DFT results

## ordered Sr0.75Ca0.25Se (space group Cmmm, #65)
GW (G₀W₀@HSE06) results
calculated band gap: 3.74 eV

## ScIn2N3 (space group P-3m1, #164), (0001) biaxial strain, ε_∥ = -2.25%, ε_⊥ = 0
hybrid DFT (HSE06) results
calculated band gap: 2.47 eV

## Cs2CaI4 (space group I4/mmm)
DFT (LDA) results
calculated smallest direct gap: 3.636 eV

## alpha-NbPd3, +3.6% shear, axes [110] and [001]
DFT (r2SCAN) results
remark: without LO-TO splitting
highest zone-center phonon: 208 cm-1

## SrHfPt (space group P4/nmm, #129)
DFT (LDA) results
formation energy: -0.74 eV/atom

## Si3C (space group R3m, #160), P = 7.5 GPa
r2SCAN+rVV10 results
remark: doubtful: the result may owe much to the strain of another method's geometry
density of states within about 0.2 eV of the Fermi level: 0.194 states/eV per atom
mean Fermi velocity: 8.515 10⁵ m/s

## MgZnHg4Se4Te2 (space group Cm, #8), P = 4 GPa
DFT (PBEsol) results
lowest optical phonon at the zone centre (negative if imaginary): 12.44 cm⁻¹

## CoIr3Pt8 (space group C2/m, #12)
DFT (PBEsol) results
magnetic moment: 0.28 μB/atom

## Ru3Al2Sn (space group P-3m1, #164)
DFT (PBEsol) results
formation energy: -0.46 eV/atom

## B3 AlP, -2.4% biaxial strain parallel to (111)
PBEsol on HSE06 bands + spin-orbit coupling results
electron mobility at 300 K (mean over directions): 564.1 cm²/(V s)
electron mobility at 300 K (in the strained plane, on average): 503.8 cm²/(V s)
electron mobility at 300 K (normal to the strained plane): 684.7 cm²/(V s)
hole mobility at 300 K (mean over directions): 157.0 cm²/(V s)
hole mobility at 300 K (in the strained plane, on average): 207.2 cm²/(V s)
hole mobility at 300 K (normal to the strained plane): 56.40 cm²/(V s)
experiment: unstrained AlP (zincblende, F-43m): electron mobility 80 cm²/(V s) (300 K, high purity)

## B8 BaO
GW (G₀W₀@HSE06) results
calculated band gap: 4.12 eV
experiment: BaO (Fm-3m): band gap 3.95 eV

## ordered LaCr2Si1.5Ge0.5C (space group I4mm, #107)
DFT (r2SCAN) results
magnetic moment: 0.57 μB/atom

## NbAu3 (space group P63/mmc, #194)
BLYP results
density of states within about 0.2 eV of the Fermi level: 0.986 states/eV per atom

## Sc2AuAl3 (space group R-3m)
DFT (PBEsol) results
elastic constant C33: 213.1 GPa
elastic constant C44: 64.69 GPa
Drude plasma energy (mean over directions): 4.620 eV
Drude plasma energy (in the basal plane): 4.355 eV
Drude plasma energy (along c): 5.108 eV
resistivity times mean free path, ρλ (mean over directions): 10.40 10⁻¹⁶ Ω m²

## La3CSb (space group Pm-3m, #221)
DFT (PBEsol) results
volume: 26.7 Å³/atom

## SnPt3Ge2 (space group P6/mmm, #191)
hybrid DFT (HSE06) results
lowest optical phonon at the zone centre (negative if imaginary): -27.71 cm⁻¹

## KHfTe2 (space group R3m, #160)
hybrid DFT (HSE06) results
volume: 31.0 Å³/atom

## BaLi4As2 (space group R-3m, #166)
DFT (r2SCAN) results
remark: without LO-TO splitting
highest zone-center phonon: 401 cm-1

## ordered In0.5Al1.5Ru (space group P4/mmm, #123)
DFT (LDA) results
calculated band gap: 0.00 eV

## CaCN2 (space group R-3m, #166)
AM05 results
volume: 14.6 Å³/atom
experiment: volume 14.54 Å³/atom (diffraction)

## Ag2CdGeS2Te2 (space group Fmm2)
DFT (r2SCAN) results
remark: without LO-TO splitting
highest zone-center phonon: 322 cm-1

## AuCuS (space group Cmcm, #63)
MACE-MPA-0 (machine-learned potential) results
bulk modulus: 53 GPa

## ordered Ba0.5Ca0.5Si2 (space group C2221, #20)
DFT (LDA) results
density of states within about 0.4 eV of the Fermi level: 0.250 states/eV per atom

## WO3 (space group Pm-3m), +3.6% biaxial strain in the (111) plane, other dimensions held
hybrid DFT (HSE06) results
calculated band gap: 1.56 eV
experiment: unstrained WO3 (phase not stated): band gap 2.8 eV (indirect, approximate)

## GaAl2As3 (space group I-4m2), +2.4% biaxial strain in the (110) plane
DFT (PBEsol) results
calculated band gap: 0.95 eV

## ordered CsSr0.5Ca0.5Br3 (space group Fm-3m, #225)
MACE-MPA-0 (machine-learned potential) results
remark: without LO-TO splitting
highest zone-center phonon: 192 cm-1

## SrIr2As2 (space group I4/mmm, #139)
TPSS results
volume: 20.2 Å³/atom

## TiZn2Si (space group P4/mmm), -2% biaxial strain in the (001) plane
hybrid DFT (HSE06) results
volume: 13.8 Å³/atom

## HgSbP (space group R3m, #160), using the HgAsP cell parameters
DFT (PBEsol) results
mean distance from the Sb site to its 3 nearest neighbours: 2.525 Å

## HfZrTiN3 (space group P-6m2, #187)
DFT (r2SCAN) results
density of states within about 0.4 eV of the Fermi level: 0.276 states/eV per atom

## Zn3BiI3 (space group Pm, #6)
DFT (PBEsol) results
lowest optical phonon at the zone centre (negative if imaginary): 21.51 cm⁻¹

## LiNbO3-type ZnSnO3, +2.25% uniaxial deformation along [0001], cell otherwise fixed
DFT (r2SCAN) results
static dielectric constant: 17.1